First-principles data

DFT (r2SCAN) run on LiPaO3 in Pnma, No. 62 finished: net moment = 0.00 μB/atom
the RPA on formation and cohesion (on PBEsol's orbitals) run on CuS2 in Pnnm, No. 58 finished: formation energy by the RPA = -0.15 eV per atom, cohesive energy by the RPA = 3.02 eV per atom
DFT (r2SCAN) run on Hg2OF2 in Cmcm, No. 63 finished: density = 10.47 g/cm³, energy above competing phases = -14 meV/atom, cohesive energy = 2.26 eV/atom
r2SCANh run on NaMgAlN2 in P2/m, No. 10 finished: computed band gap = 3.31 eV
DFT (r2SCAN) run on SrAu4Cd2 in I4/mmm, No. 139 finished: energy of formation = -0.51 eV/atom
DFT-PBE run on La2RhI2 in R-3m, No. 166 finished: net moment = 0.00 μB/atom
DFT-PBE run on YB4 in P4/mbm, compare: elements finished: volume in PBE = 10.15 Å³ per atom, formation energy in PBE = -0.601 eV per atom; vs experiment: volume 10.16 Å³/atom (diffraction), formation enthalpy -261.7 kJ/mol (UB4 type, 298 K, reaction calorimetry with Pt)
DD-r2SCANH with spin-orbit coupling run on CaIn2P2 in P63/mmc, No. 194 finished: excess of the least direct gap over the band gap by DD-r2SCANH = 0.20 eV
r2SCAN+rVV10 run on CsYTe2 in R-3m, No. 166 finished: density = 5.09 g/cm³, energy above competing phases = -88 meV/atom, cohesive energy = 4.20 eV/atom
r2SCAN+U+rVV10 run on calcite-type MnCO3 finished: volume = 10.2 Å³/atom; vs experiment: volume 10.32 Å³/atom (diffraction)
DFT (r2SCAN) run on Ba2NiSbO6 in R-3m, No. 166 finished: net moment = 0.00 μB/atom
r2SCAN+rVV10 run on RbBr2Cl in P4mm finished: density = 3.06 g/cm³, energy above competing phases = 58 meV/atom, cohesive energy = 2.39 eV/atom
LDA against the same mixture run on Ba3Er2O6 in R-3c, No. 167, compare: mixture finished: energy in LDA above the mixture of its competing phases = 13 meV per atom
DFT (r2SCAN) run on Pb2Hg4CdF10 in P4/mmm finished: net moment = 0.00 μB/atom
DFT (r2SCAN) run on CsRbPtP2 in Cmcm finished: volume = 31.1 Å³/atom
hybrid DFT (HSE06) run on La3SbO3F3 in R-3m finished: computed band gap = 1.90 eV
DFT (r2SCAN) run on Co4BP3 in Pm, No. 6 finished: volume = 10.4 Å³/atom
DFT-PBE run on Na2BeCl4 in Cmcm finished: volume = 24.1 Å³/atom
derived from r2SCAN and from the RPA on formation and cohesion (on PBE's orbitals) run on Ti4H7 in P-43m, No. 215 finished: correction by the RPA to the formation energy = 0.07 eV per atom
hybrid DFT (HSE06) run on Tl2ZnF4 in I4/mmm, No. 139 finished: volume = 17.6 Å³/atom
hybrid DFT (HSE06) run on LiPF6 in P42nm, No. 102 finished: computed least direct gap = 10.56 eV
DFT (r2SCAN) run on RaNiMn2O6 in C2/m, No. 12 finished: computed least direct gap = 1.92 eV
r2SCAN+U run on Be3Mn3S2O12 in Ia-3d, No. 230 finished: bulk modulus = 189 GPa
hybrid DFT (HSE06) run on BaAg2TiSe4 in P2/c, No. 13 finished: computed band gap = 1.65 eV